Calculations on tetragonal PtBa3O4 (space group I4/mmm) with DFT (LDA) (remark: without LO-TO splitting) yield a maximum zone-center phonon frequency (no LO-TO splitting) of 651 1/cm.
Calculations on cubic RuGe (space group Pm-3m) with vdW-DF3-opt1 yield an average DOS within approximately ±0.4 eV of the Fermi level of 0.244 states/eV per atom.
Calculations on cubic InB3N4 (space group P-43m) with PET-OMat-S (machine-learned potential) yield a min. optical phonon freq. at Γ (imag. as negative) of 245.7 1/cm, a directionally averaged lattice thermal conductivity κL at 300 K of 8.037 W/m-K and a directionally averaged lattice thermal conductivity at 300 K without isotope scattering of 8.092 W/m-K.
With HSEsol, we obtain for tetragonal AuMoHf2 (space group P4/mmm) a bulk modulus B of 166 GPa.
Calculations on tetragonal Ni2Ir3Co3Si4 (space group I-42m) with DFT (LDA) yield a formation energy of -0.39 eV/atom.
With PET-MAD-S 1.6 (machine-learned potential), we obtain for trigonal AlIn2N3 (space group P3m1) (-1% biaxial strain in the (0001) plane) a directionally averaged lattice thermal conductivity κL at 300 K of 60.12 W/m-K, a phonon thermal conductivity κph in the plane normal to c at 300 K of 66.40 W/m-K, a c-axis κ_lat at 300 K of 47.56 W/m-K and a directionally averaged lattice thermal conductivity at 300 K without isotope scattering of 60.55 W/m-K.
With DFT (PBEsol), we obtain for orthorhombic TiV3C4 (space group Cmmm) an average volume per atom of 9.0 Å3/atom.
Calculations on ScPtZn (space group Cmcm) with rMS-RPBEl yield an average volume per atom of 17.3 Å3/atom.
Calculations on KB3S5 (space group P1) (+1.2% uniaxial strain along [010]) with r²SCAN+D3(BJ) yield an energy relative to the unstrained structure of 1.204 meV per atom and a uniaxial normal stress (compression negative) of 1.599 GPa.
With DFT (r2SCAN), we obtain for paraelectric Al2BaO4 (+1.5% uniaxial strain along [1-100]) a min. optical phonon freq. at Γ (imag. as negative) of 50.30 1/cm.
Calculations on monoclinic Na2GeSeTe (space group P21/m) with revM06 yield a calculated band gap Eg of 2.72 eV.
Calculations on tetragonal IrSrGe3 (space group I4mm) with DFT (PBEsol) yield an average DOS within approximately ±0.2 eV of the Fermi level of 0.340 states/eV per atom, a free-carrier plasma energy averaged over all directions of 4.051 eV, a ħω_p,ab of 3.717 eV, an unscreened plasma frequency along c of 4.649 eV, a direction-averaged ρλ of 19.69 10⁻¹⁶ Ω m² and a basal-plane ρλ of 24.05 10⁻¹⁶ Ω m².
Calculations on rhombohedral SnSi3 (space group R-3m) (+1.5% biaxial strain in the (0001) plane) with HSE12s yield a calculated direct band gap of 0.713 eV, an energy relative to the unstrained structure of 5.888 meV per atom and an average in-plane stress (σxx + σyy)/2 (tensile > 0) of 2.626 GPa.
With DFT (PBEsol), we obtain for cubic GaPtNb (space group F-43m) a bulk modulus B of 184 GPa.
Calculations on Pb2SnZnSe4 (space group Pm) with HISS yield a calculated band gap Eg of 1.73 eV.
With DFT (r2SCAN), we obtain for trigonal Tl2CsI3 (space group P-3m1) (remark: without LO-TO splitting) a maximum zone-center phonon frequency (no LO-TO splitting) of 81 1/cm.
With MS1, we obtain for tetragonal Er2SbO2 (space group I4/mmm) (on the lattice of La2SbO2) an average DOS within approximately ±0.2 eV of the Fermi level of 2.182 states/eV per atom, a spin polarisation of the electronic states near the Fermi level of -92.69 % and a highest spin moment of any atom of 2.699 μ_B.
With PET-OMat-S (machine-learned potential), we obtain for tetragonal ZnMgSe2 (space group P-4m2) (+1.5% biaxial strain in the (001) plane) an energy relative to the unstrained structure of 2.066 meV per atom and an average in-plane stress (σxx + σyy)/2 (tensile > 0) of 0.857 GPa.
With DFT (PBEsol), we obtain for rhombohedral Cu2NiSr (space group R-3m) an elastic modulus C13 of 20.62 GPa, an elastic modulus C33 of 107.9 GPa, an elastic modulus C44 of 13.86 GPa, a free-carrier plasma energy averaged over all directions of 4.723 eV, a ħω_p,ab of 5.278 eV and an unscreened plasma frequency along c of 3.348 eV.
With EV93, we obtain for LiCaAs (space group P63/mmc) a calculated direct band gap of 1.607 eV.
With GW (G0W0@HSE06), we obtain for orthorhombic GaIn3P2As2 (space group Amm2) a calculated band gap Eg of 0.98 eV.
Calculations on cubic Sn2Ag (space group Fm-3m) (+0.8% biaxial strain in the (111) plane) with vdW-DF (remark: doubtful) yield an average DOS within approximately ±0.2 eV of the Fermi level of 0.611 states/eV per atom and an average vF of 9.357 10⁵ m/s.
Calculations on orthorhombic SbInO3 (space group Pnma) with DFT (PBEsol) yield a bulk modulus B of 124 GPa.
With DFT (PBEsol), we obtain for LaNi2P2 (space group I4/mmm) (+1% biaxial strain in the (001) plane) an intrinsic resistivity at 300 K of 25.0 μΩ·cm. In the lab, unstrained LaNi2P2 (I4/mmm) shows a resistivity of 152 μΩ cm (polycrystal, 300 K, four-probe ac).